{"formula": "PdIr₄Nb₅", "sg": "P4/mmm, tetragonal", "xc": "MACE-MPA-0 (machine-learned potential)", "mean atomic volume [Å³ per atom]": 16.3}
{"formula": "VNbMn₂O₈", "sg": "P2/m, monoclinic", "xc": "DFT-r2SCAN", "mean atomic volume [Å³ per atom]": 10.2}
{"formula": "SnKH", "sg": "P2₁/m, monoclinic", "xc": "PET-OMat-S (machine-learned potential)", "mean atomic volume [Å³ per atom]": 28.6}
{"formula": "CoPd₃", "sg": "P6₃/mmc, hexagonal", "case": "+1.5% (0001) biaxial strain", "xc": "MACE-MPA-0 (machine-learned potential)", "mean atomic volume [Å³ per atom]": 14.8}
{"formula": "Y₂BaSe₃", "sg": "P3̄m1, trigonal", "case": "C2/m ordering", "xc": "DFT-r2SCAN", "mean atomic volume [Å³ per atom]": 27.2}
{"formula": "Pd₂Cr", "sg": "P2₁/m, monoclinic", "case": "+2.4% (001) biaxial strain", "xc": "DFT-PBEsol", "mean atomic volume [Å³ per atom]": 14.3}
{"formula": "Al₅Ru₆P", "sg": "Immm, orthorhombic", "xc": "DFT-HSE06", "mean atomic volume [Å³ per atom]": 12.8}
{"formula": "ordered In₀.₇₅Ga₀.₂₅As₀.₇₅P₀.₂₅", "sg": "P4/mmm, tetragonal", "case": "-2.4% (001) biaxial strain", "xc": "DFT-r2SCAN", "mean atomic volume [Å³ per atom]": 20.8}
{"formula": "In₂PdNi", "sg": "Pmm2, orthorhombic", "case": "+1% (001) biaxial strain", "xc": "DFT-r2SCAN", "mean atomic volume [Å³ per atom]": 16.5}
{"formula": "ordered W₃Se₀.₅S₁.₅", "sg": "Amm2, orthorhombic", "xc": "r2SCAN+rVV10", "mean atomic volume [Å³ per atom]": 17.0}
{"formula": "Ni₃Co₃Ge₂Si₄", "sg": "Pm, monoclinic", "case": "external pressure of 8 GPa", "xc": "DFT-PBEsol", "mean atomic volume [Å³ per atom]": 11.2}
{"formula": "TiMnF₆", "sg": "Fm3̄m, cubic", "xc": "MACE-MPA-0 (machine-learned potential)", "mean atomic volume [Å³ per atom]": 16.3}
{"formula": "MgCdS2", "sg": "P-4m2", "xc": "DFT-PBEsol", "mean atomic volume [Å³ per atom]": 23.5}
{"formula": "TiPtGeSi", "sg": "P4mm, tetragonal", "xc": "TM", "mean atomic volume [Å³ per atom]": 14.9}
{"formula": "davemaoite (CaSiO₃)", "sg": "Pm3̄m, cubic", "measured": "CaSiO3 (P-1): volume 13.36 Å³/atom (diffraction)", "xc": "AM05", "mean atomic volume [Å³ per atom]": 9.2}
{"formula": "TiO₂-B", "measured": "TiO2 (P42/mnm): volume 10.41 Å³/atom (diffraction)", "xc": "Buckingham (force field)", "mean atomic volume [Å³ per atom]": 11.9}